formula; symmetry; case; method; remark; result; experiment
Hg₂Pb₃S₄Se; #119; -; r2SCAN meta-GGA; -; cell volume per atom 32 Å³/atom; -
As₂Ba₅OTe; #123; -; r2SCAN meta-GGA; -; "harmonic mean of the directional hole effective masses 0.341 m₀; modulus of rigidity (Hill average) 21.42 GPa; Young's modulus E in the Hill approximation 53.79 GPa; elastic modulus C11 77.92 GPa; elastic modulus C12 19.29 GPa"; -
AlHgInS₂Te₂; #5; -; mBJ; -; calculated band-gap energy 1.6 eV; -
zinc zirconate; #140; -; MACE-MPA-0 (machine-learned potential); -; cell volume per atom 13 Å³/atom; -
cubic tin(IV) oxide; #205; +1.12% shear deformation between [110] and [001]; HSE06 hybrid DFT; -; "calculated minimum direct energy gap 2.725 eV; energy difference ΔE with respect to the unstrained lattice 0.548 meV/atom; σ_shear 1.402 GPa"; unstrained SnO2 (P42/mnm): band gap 3.6 eV (300 K, optical)
Pd4AuCuSn2; Pmmm; -; SOGGA11; -; cell volume per atom 17 Å³/atom; -
C₃H₇NO₂; #2; -; MGGAC; -; calculated band-gap energy 6.9 eV; -
Ca3Ni8In; R3m; -; DFT (PBEsol); -; ΔE_f -0.2 eV atom⁻¹; -
omega-phase titanium; -; -; HSE06 hybrid DFT; -; cell volume per atom 17 Å³/atom; Ti (P63/mmc): volume 17.66 Å³/atom (diffraction)
MgNNi; #123; -; PBEsol+DMFT; -; "max. long-lived d moment (PM state) 0.234 μB; max. d-shell μ_inst 1.038 μB; quasiparticle mass renormalisation 1.672"; -
seleninyl difluoride; #11; -; rev-vdW-DF2; -; "modulus of rigidity (Hill average) 6.92 GPa; Young's modulus E in the Hill approximation 17.47 GPa; Poisson's ratio (Voigt–Reuss–Hill average) 0.261"; -
InPd₄SbSn₂; #139; -; DFT (PBEsol); without LO-TO splitting; highest optical phonon frequency at Γ 168 1/cm; -
ordered PbS₀.₅Te₀.₅; #12; -; r2SCAN meta-GGA; -; calculated band-gap energy 0.9 eV; -
AgBr₃Fr₄; #65; -; TASK; -; median of the optical transition energies 10.84 eV; -
lithium ozonide; #44; -; r2SCAN meta-GGA; -; distance from lithium to the furthest atom in its first coordination sphere 2.224 Å; -
Cs₂FeO₆Se₂; #166; -; r2SCAN meta-GGA; -; ΔE_f -1.3 eV atom⁻¹; -
C₃H₃IN₂O₃; #11; -; HSE06+D3; doubtful; CBM effective mass 5.57 m₀; -
ordered NbMo₀.₅W₀.₅S₃Se; #1; (001) biaxial strain, ε = -3%; rev-vdW-DF2; -; cell volume per atom 18 Å³/atom; -
cubic perovskite lanthanum manganese oxide; -; -; DFT (PBEsol); -; cell volume per atom 11 Å³/atom; LaMnO3 (Pnma): volume 12.24 Å³/atom (diffraction)
HgPb₄S₃Se₂; #107; -; r2SCAN meta-GGA; -; density of states N(E) averaged over approximately E_F ± 0.2 eV 0.049 states/eV per atom; -
CoGeRhSc; #216; under 15 GPa; r2SCAN meta-GGA; -; calculated band-gap energy 0.0 eV; -
C₂SeSnTi₄; #187; -; PBEsol+DMFT; -; "max. long-lived d moment (PM state) 0.099 μB; max. d-shell μ_inst 1.575 μB; quasiparticle mass renormalisation 1.120"; -
dicesium oxide; -; 2D slab; WC; -; valence band maximum below the vacuum level 1.9 eV; -
Al₂InN₇Sc₄; #166; -; MS-PBEl; doubtful: it includes the strain energy of another functional's geometry; ΔE_f -1.3 eV atom⁻¹; -
In₂Ni₃; #164; -; PET-OMat-S (machine-learned potential); -; "modulus of rigidity (Hill average) 22.07 GPa; Young's modulus E in the Hill approximation 62.05 GPa; elastic modulus C11 150.5 GPa; elastic modulus C12 109.8 GPa; elastic modulus C13 77.54 GPa; elastic modulus C33 159.7 GPa"; -
CaCo₂O₃; #65; -; r2SCAN meta-GGA; -; ΔE_f -1.7 eV atom⁻¹; -
ordered Ba₀.₅Sr₀.₅SnBr₆; #166; -; HSE06 hybrid DFT; -; calculated band-gap energy 2.4 eV; -
Co₂Ni₂RuSi₁₀; #160; under 6 GPa; r2SCAN meta-GGA; -; density of states N(E) averaged over approximately E_F ± 0.4 eV 0.242 states/eV per atom; -
BaCoGe₂Pb; #107; -; PBEsol+DMFT; -; "max. long-lived d moment (PM state) 0.313 μB; max. d-shell μ_inst 1.416 μB; quasiparticle mass renormalisation 1.388"; -
AgAl₂Ba₂O₆; #12; -; DFT (PBEsol); -; cell volume per atom 17 Å³/atom; -
O₆Si₂SrZn; #148; -; HSE06 hybrid DFT; doubtful; harmonic mean of the directional hole effective masses 1.791 m₀; -
IrNiPd₃; #8; -; MACE-MPA-0 (machine-learned potential); -; lowest zone-center optical phonon frequency (negative if imaginary) 103.2 1/cm; -